Computed values

With MACE-MPA-0 (machine-learned potential), we obtain for trigonal Pb6S5Se [P-3m1] an atomic volume of 27.7 A^3/atom.
With rigid-ion Morse (force field), we obtain for monoclinic BaO6SrTi2 [Cm] ((001) in-plane biaxial strain of +4.5%) (remark: doubtful) an atomic volume of 13.0 A^3/atom.
Calculations on tetragonal CuNaS [P4/nmm] (lattice fixed to that of NaCuSe) with PBEsol yield an elastic stiffness constant C44 of 23.10 GPa, a VRH Poisson's ratio of 0.186, a polycrystalline P-wave velocity of 3.409 km s⁻¹, a polycrystalline transverse sound velocity of 2.118 km s⁻¹ and a Debye temperature from elastic constants of 263.2 K.
With LDA, we obtain for tetragonal MnO6Sr2Ti [P4/mmm] (uniaxial strain ε = -1% along [100]) (remark: not the ground state) a calculated Eg of 0.00 eV.
With PBE+U, we obtain for Ba2NiSe3O9 [P-1] a calculated E_CBM − E_VBM over the mesh k-points only (may exceed the true Eg, taken as 0 if below 0.1 eV) of 3.50 eV.
With r²SCAN, we obtain for Ni5Ga3 [Cmmm] (+2% uniaxial strain along [001], other dimensions held) a DOS near EF (about ±0.2 eV) of 0.481 states/eV per atom, an E_strained − E_unstrained of 3.777 meV/atom and a uniaxial stress σ (positive in tension) of 5.096 GPa.
Calculations on trigonal Au2O4SnZn [P-3m1] with LDA yield a formation energy from the elements of -0.91 eV/atom.
With PBE+U, we obtain for hexagonal Cu9EuZn2 [P6_3/mmc] an atomic volume of 14.7 A^3/atom.
With r²SCAN, we obtain for tetragonal ordered Si0.5Ge2.5N4 [I-4] ((001) in-plane biaxial strain of -1%) a calculated Eg of 2.55 eV.
Calculations on trigonal SSe4TeZn6 [P3m1] with Stillinger-Weber (force field) yield a lowest Γ-point phonon frequency excluding acoustic modes (imaginary reported as negative) of 36.39 cm-1.
Calculations on TiW [Pm-3m] (-1% biaxial strain in the (001) plane) with revPBE yield a DOS near EF (about ±0.2 eV) of 1.605 states/eV per atom and an average band velocity magnitude at EF of 4.575 10⁵ m/s.
Calculations on cubic BaTiO3 [Pm-3m] with PBE0 yield a calculated minimum direct energy gap of 3.975 eV. As measured, it has a band gap of 3.41 eV (thermal gap from high-temperature equilibrium conductivity (above 600 C), conductivity minimum vs PO2).
With PBEsol, we obtain for CoNi3Ge2Si2 [Pm] (on the lattice of PdNi3Ge2Si2) a DOS near EF (about ±0.2 eV) of 0.322 states/eV per atom.
With PBE, we obtain for orthorhombic BiNaTe2 [Fdd2] (remark: doubtful: it includes the strain energy of another functional's geometry) a formation energy from the elements of -0.50 eV/atom.
With PBEsol, we obtain for tetragonal Fe3Mn3N2Sn2 [P-4m2] (+1.6% biaxial strain parallel to (100), zero out-of-plane strain) a DOS near EF (about ±0.2 eV) of 0.869 states/eV per atom, a spin polarization near EF of -17.64 % and a largest local magnetic moment (spin contribution) of 2.518 μB.
With PET-OMat-S (machine-learned potential), we obtain for 2H-Ge an atomic volume of 24.0 A^3/atom. In experiments on Ge (Fd-3m), the volume is 22.64 Å³/atom (298 K, diffraction).
Calculations on orthorhombic ordered TiSi0.75Ge0.25 [Fmmm] (uniaxial strain ε = +2.4% along [001]) with PBEsol yield an atomic volume of 14.6 A^3/atom.
Calculations on tetragonal ordered Cd0.5Zn0.5Te [I-42d] with r²SCAN yield an atomic volume of 31.4 A^3/atom.
Calculations on tetragonal NiZn [P4/mmm] (lattice fixed to that of PdZn) with MS2 yield a DOS near EF (about ±0.2 eV) of 0.360 states/eV per atom, an average band velocity magnitude at EF of 6.198 10⁵ m/s and a largest local magnetic moment (spin contribution) of 0.000 μB.
With MACE-MPA-0 (machine-learned potential), we obtain for hexagonal SiTa [P6_3/mmc] (pressure: 1.5 GPa) (remark: without LO-TO splitting) a highest Γ-point phonon frequency of 444 cm-1.
Calculations on alpha-GeSe [Pnma] (-2.4% biaxial strain parallel to (100), zero out-of-plane strain) with HSE06@PBE yield a calculated minimum direct energy gap of 0.991 eV. As measured, unstrained GeSe (Pnma) has a smallest direct gap of 1.15 eV (single crystal, room-temperature absorption).
With SevenNet-l3i5 (machine-learned potential), we obtain for orthorhombic Ni3PtSi4 [Pmc2_1] (uniaxial strain ε = +1% along [100]) an atomic volume of 12.9 A^3/atom.
Calculations on trigonal AlGa2In3N6 [P3m1] with GFN1-xTB (tight binding) yield an atomic volume of 14.9 A^3/atom.
With PBEsol, we obtain for perovskite KZnF3 [Pm-3m] (-2% uniaxial strain along [001]) an atomic volume of 13.2 A^3/atom. When unstrained KZnF3 (Pm-3m) is measured, the volume is 13.29 Å³/atom (diffraction).